TaW3 [Ama2], +2.25% uniaxial strain along [001], other dimensions held
functional: PET-OMat-S (machine-learned potential)
energy relative to the unstrained cell: 9.895 meV/atom
uniaxial stress, positive in tension: 8.146 GPa

PdCo2Ni [P2_1/m], +2% biaxial strain in the (100) plane
functional: PET-OMat-S (machine-learned potential)
volume: 12 Å³ per atom

Si4C3Ge [Cm]
functional: SevenNet-0 (machine-learned potential)
volume: 13 Å³ per atom

RuCuGa4 [Pmmm], -0.75% biaxial strain in the (001) plane
functional: PBE+rVV10L
calculated band gap: 0.0 eV

ordered InP0.5As0.5 [R-3m]
functional: PBEsol
elastic Debye temperature: 267.1 K

alpha-cesium chloride [Pm-3m], +1.5% biaxial strain in the (110) plane
functional: HSE06@PBE
calculated smallest direct gap: 6.183 eV
experiment: unstrained CsCl (CsCl type, Pm-3m): band gap = 8.3 eV (mostly low-temperature values)

rock salt silver(I) chloride [Fm-3m], +1% biaxial strain in the (001) plane
functional: PBEsol+D3(BJ)
volume: 20 Å³ per atom
experiment: unstrained AgCl (Fm-3m): volume = 21.33 Å³/atom (diffraction)

CoAg [P4mm]
functional: PBEsol
magnetic moment: 0.8 μB per atom

Ti4Nb2CN [P-3m1]
functional: LDA
formation energy: -0.8 eV per atom

K2TlIn [F-43m]
functional: PET-OMat-S (machine-learned potential)
lowest optical phonon at the zone centre (negative if imaginary): 49.05 cm⁻¹

MgZrRuIn [P4mm], +3% uniaxial strain along [110]
functional: WC
density of states within about 0.2 eV of the Fermi level: 0.473 states/eV per atom
mean Fermi velocity: 4.362 10⁵ m/s

rock-salt CaSe [Fm-3m]
functional: PET-OMat-S+D3(BJ) (machine-learned potential)
volume: 25 Å³ per atom